With r2SCAN+rVV10, we obtain for Ni₁₂GaTe₂₀Cl₃ (P3̄m1) a computed E_g of 0.0 eV.
Calculations on TlBi₇In₃IrTa₄O₂₈ (P1) with HSE yield an E_f of -1.8 eV atom⁻¹.
With HSE06 with spin-orbit coupling where it matters, at 300 K, we obtain for BeSi₄O₉ (C2) a m*_DOS,e (HSE06) of 0.50 m0.
Calculations on the (110) surface of Ni₁₂P₅ (I4/m) (no spin) with r²SCAN yield an E_vac − E_F of 4.8 eV.
With r2SCAN+rVV10, we obtain for a neutral I vacancy in CaMgBiI (R-3m) (I-rich) a defect formation enthalpy ΔH_f of 3.7 eV.
Calculations on Mg₂Ge₃As₂Te (P4̄m2) with HSE yield a computed E_g of 0.3 eV.
Calculations on Dy(IO₃)₃ (P2₁/c) with r²SCAN yield an atomic volume of 15 Å³ per atom.
With HSE, we obtain for PaIrSi (F4̄3m) a computed E_g of 0.8 eV.
With HSE, we obtain for CdBe₂S₃ (Cmc2₁) a computed E_g of 4.2 eV.
Calculations on Zn6PtO8 (Fm-3m) with HSE yield a computed minimum direct band gap of 2.59 eV, a computed band gap with SOC of 2.42 eV, a density of 7.53 g/cc and an energy above the lowest-energy combination of other phases of 102 meV atom⁻¹.
With r²SCAN, we obtain for spinel Sn₃N₄ an E_f of 0.1 eV atom⁻¹.
Calculations on BaCu2SiTe4 (P3121) with r²SCAN yield an E_f of -0.6 eV atom⁻¹.
With HSE06+D3, we obtain for Mg₅Ga₆SnSe₉S₆ (P31m) an atomic volume of 22 Å³ per atom.
Calculations on a neutral Zn monovacancy in HgZnSi₂As₄ (I4̄) (Zn-rich) with r²SCAN yield a defect formation enthalpy ΔH_f of 2.3 eV.
With r2SCAN+rVV10, we obtain for the (011̄) surface of SnGe₅ (P1̄) (remark: may be polar) a surface formation energy of 1.2 J/m^2.
With r²SCAN, we obtain for HfCoSi (Pnma) a root mean square Fermi velocity of 2.13 10⁵ m/s, a Drude plasma frequency for E ∥ a of 1.80 eV, a plasma frequency along the b axis of 1.85 eV and a c-axis plasma frequency of 1.91 eV.
With RPBE, we obtain for the (001) surface of RhPdAuIn₂ (Amm2) an E_ads(H) from RPBE of -0.15 eV.
With r2SCAN+rVV10, we obtain for K8FeSb7S16 (P-1) a modulus of rigidity (G) of 9 GPa and a Young's modulus E of 23 GPa.
Calculations on KTbCl4 (P4/nbm) with r2SCAN+rVV10 yield an E_f of -2.5 eV atom⁻¹.
When Nd2MgCu2 (P4/mbm) is measured, the volume is 23.26 Å³/atom (diffraction). Calculations on Nd₂MgCu₂ (P4/mbm) with r²SCAN yield an atomic volume of 23 Å³ per atom.
With r2SCAN+rVV10, we obtain for SrThSbS (P4/nmm) an E_f of -1.7 eV atom⁻¹.
With r²SCAN, we obtain for Al2Ge2O7 (C2/c) a density of 4.10 g/cc, an energy above the lowest-energy combination of other phases of 28 meV atom⁻¹ and a cohesive energy per atom of 5.64 eV atom⁻¹.
Calculations on the (211) surface of SnGe₇ (P4̄3m) with r2SCAN+rVV10 yield a surface formation energy of 1.2 J/m^2.
With HSE, we obtain for TlGeCl₃ (P2₁/m) a computed E_g of 4.0 eV.
With HSE, we obtain for Ga₇MoSi₈O₂₈ (P1) a computed E_g of 3.2 eV.
With r²SCAN, we obtain for the (11-2) surface of LiCaMgSiN3 (C2/m) an ionization energy of 3.4 eV.
With HSE, we obtain for Cu₂Al₂Te₃Se (C2) a total magnetic moment per atom of 0.0 μB per atom.
Calculations on Ru₂ZrAl (Fm3̄m) with r²SCAN yield a density of 8.69 g/cc, a cohesive energy per atom of 6.21 eV atom⁻¹ and a total density of states (TDOS) at E_F of 0.822 per eV per atom.
With r²SCAN, we obtain for Ni₂Pt (I4/mmm) a total magnetic moment per atom of 0.6 μB per atom.
Calculations on Ba₂₄ThZr₂RuO₃₂ (P4/mmm) with r²SCAN (remark: the magnetic order is undecided) yield a maximum magnetic moment on an individual atom of 2.13 μ_B, a magnetization of 0.04 T and an energy of the lowest non-ferromagnetic order relative to the ferromagnetic state of 0.0 meV per magnetic atom.
With r2SCAN+rVV10, we obtain for an Ag interstitial in Mg₁₀Cd₄SnTe₁₆ (Imm2) (remark: may include the filling of a band) an E_bind (single Ag interstitial) of -0.08 eV.
With r2SCAN+rVV10, we obtain for In₂₃MoAs₇Te₂₄Se (Cm) an atomic volume of 33 Å³ per atom.